When Cs3Bi2I6Cl3 (P-3m1, #164) is calculated with optB86b-vdW, the enthalpy of formation is -1.22 eV per atom. In experiments on HoPO4 (I41/amd), the formation enthalpy is -1972 kJ/mol (powder, 298.15 K, oxide-melt solution calorimetry). We ran PBE+D3 on zircon-type HoPO4 and found that its enthalpy of formation is -3.10 eV per atom. Experimentally, MnBr2 (P-3m1) has a formation enthalpy of -92 kcal/mol, or -1.33 eV/atom (298 K, from Mn(s) and liquid Br2, evaluated from literature data). We ran B3LYP on MnBr2 (P-3m1, #164) (remark: it relaxed far from the starting structure) and found that its enthalpy of formation is -1.34 eV per atom. We ran HSEsol on Cs2PdSe8 (I4_1/acd, #142) and found that its enthalpy of formation is -0.59 eV per atom. We ran rVV10 on Ba3Er2P4S16 (Pbcn, #60) and found that its enthalpy of formation is -1.23 eV per atom. Experiment gives CeIn3 (Pm-3m) a formation enthalpy of -47.88 kcal/mol (AuCu3 type, 298 K, DTA). We ran B3LYP on CeIn3 (Pm-3m, #221) and found that its enthalpy of formation is -0.56 eV per atom. In experiments on CoSb3 (Im-3), the formation enthalpy is -66 kJ/mol (298 K, thermochemical tables). When skutterudite CoSb3 is calculated with DFT (LDA), the enthalpy of formation is -0.25 eV per atom. We ran BEEF-vdW, with its ensemble's spread on A15 Zr3Au and found that its enthalpy of formation is -0.30 eV per atom. When Mg2GeSe4 (Pnma) is calculated with DFT (LDA), the enthalpy of formation is -0.84 eV per atom. We ran DFT (LDA) on orthorhombic perovskite TbScO3 and found that its enthalpy of formation is -3.92 eV per atom. Experiment gives FeSe (P4/nmm) a formation enthalpy of -75.3 kJ/mol (298 K). When PbO-type FeSe is calculated with LAK, the enthalpy of formation is -0.41 eV per atom. In the lab, CrSi2 (P6222) shows a formation enthalpy of -80 kJ/mol (298 K). We ran revTPSS on hexagonal CrSi2 and found that its enthalpy of formation is -0.52 eV per atom.